Calculated properties

At the EAM (force field) level, orthorhombic MoAg<sub>3</sub> (space group Pmmm, No. 47) (remark: doubtful: it relaxed to a cell whose proportions differ from the given one's by over 8%) shows a lowest ω<sub>opt</sub>(Γ) (< 0 if imaginary) of 62.64 cm⁻¹.

At the DFT (PBEsol) level, hexagonal Y<sub>2</sub>C (space group P6<sub>3</sub>/mmc, No. 194) shows an electronic density of states near the Fermi level (within about 0.2 eV) of 1.020 states/eV per atom and a total energy with respect to the R-3m structure of 37.22 meV per atom.

According to hybrid DFT (HSE06), orthorhombic RbNaH<sub>2</sub>I<sub>4</sub> (space group I222, No. 23) has a lowest ω<sub>opt</sub>(Γ) (< 0 if imaginary) of 27.09 cm⁻¹.

At the hybrid DFT (HSE06) level, Rh2CuIn3 (space group Cmmm) shows a theoretical E<sub>gap</sub> of 0.00 eV.

According to PBEsol+DMFT, monoclinic MgRuO<sub>4</sub>Cl (space group C2/m, No. 12) has a largest paramagnetic-state d-shell local moment at long times of 0.499 Bohr magnetons, a largest equal-time local magnetic moment of any d shell of 1.707 Bohr magnetons and a quasiparticle mass enhancement of 1.343.

At the MACE-MPA-0 (machine-learned potential) level, orthorhombic CuPSe (space group Pmn2<sub>1</sub>, No. 31) shows a lowest ω<sub>opt</sub>(Γ) (< 0 if imaginary) of 75.48 cm⁻¹.

As measured, Ba2As (I4/mmm) has a volume of 38.07 Å³/atom (diffraction). According to MACE-MPA-0 (machine-learned potential), tetragonal Ba<sub>2</sub>As (space group I4/mmm, No. 139) has a cell volume per atom of 38.8 Å³/atom.

At the PBEsol+DMFT level, SnV3CGe3 (space group P3m1) (on the lattice of SnSi3CGe3) shows a largest paramagnetic-state d-shell local moment at long times of 1.377 Bohr magnetons, a largest equal-time local magnetic moment of any d shell of 2.318 Bohr magnetons and a quasiparticle mass enhancement of 2.063.